crystal & space group & system & theory & remark & result & experiment \\
\hline
Na2ScCPO7 & P21/m, No. 11 & Ge_{P} center, 1/4 substitution & LDA & - & total magnetic moment per cell 1 μ_B; maximum site-projected spin moment 0.097 μ_B & - \\
greenockite (CdS) & - & (10-10) face, t_film = 10.9 Å & vdW-DF2 & - & EA 4.70 eV & CdS (P63mc): electron affinity = 4.8 eV (single crystal, photoemission) \\
Mo4Te5Se3 & - & nanosheet & HSE06 & - & calculated energy gap 1.64 eV & - \\
CsInI2 & P-3m1, No. 164 & - & PET-OMAD-S (machine-learned potential) & - & atomic volume 46.7 Å³/atom & - \\
In2AlAs2Sb & P3m1, No. 156 & (11-20) face, t_film = 8.7 Å & PBEsol & - & EA 3.99 eV & - \\
CdGeP2 chalcopyrite & - & In_{Cd} center, 1/8 substitution & PBEsol & - & substitution energy 0.61 eV & - \\
Cu2GaAlO4 & Pnnm, No. 58 & (001) face, t_film = 7.3 Å & PBE & - & calculated direct gap E_g,dir 0.864 eV & - \\
PdNiGe2 & Pmn21, No. 31 & (100) face, t_film = 5.2 Å & PBE & doubtful: it includes the strain energy of another functional's geometry & surface energy σ 1.15 J/m² & - \\